Q: What does HSE06 give for hexagonal CaPt6B2 in P6/mmm (at 1.5 GPa)?
A: The electronic DOS in a window of about ±0.2 eV centered on the Fermi energy is 0.239 states/eV per atom.

Task: estimate the r²SCAN+SOC result for Mo6IrRh in Pm-3.
Answer: electronic DOS in a window of about ±0.2 eV centered on the Fermi energy 1.164 states/eV per atom

Task: estimate the PBEsol result for monoclinic AlHfTi2N4 in P2/m.
Answer: E_form -1.70 eV atom⁻¹

Q: What does MACE-MPA-0 (machine-learned potential) give for cubic Re4Fe7RhSi4 in P-43m?
A: The frequency of the lowest Γ-point optical mode (negative values denote imaginary frequencies) is -79.41 cm-1.

Q: What does MS-B86bl give for hexagonal Sb2O3 in P63mc (at 4 GPa)?
A: The computed minimum direct energy gap is 0.932 eV.
When Sb2O3 (Pccn) at ambient pressure is measured, the band gap is 3.32 eV (powder, UV-Vis diffuse reflectance).

Q: What does r2SCAN give for Ni3Ag2Al in C2/m?
A: The atomic volume is 13.1 Å3/atom.

Task: estimate the AM05 result for InGa2AlP2N2 in P2 (-1% uniaxial strain along [010]).
Answer: computed band gap Eg 0.00 eV

Q: What does MACE-MPA-0 (machine-learned potential) give for BaErP2O8 in P-3m1?
A: The Hill-averaged shear modulus GH is 23.29 GPa, the Hill Young's modulus EH is 62.13 GPa, the c11 is 100.8 GPa, the c12 is 51.00 GPa, the c13 is 38.64 GPa and the c33 is 103.7 GPa.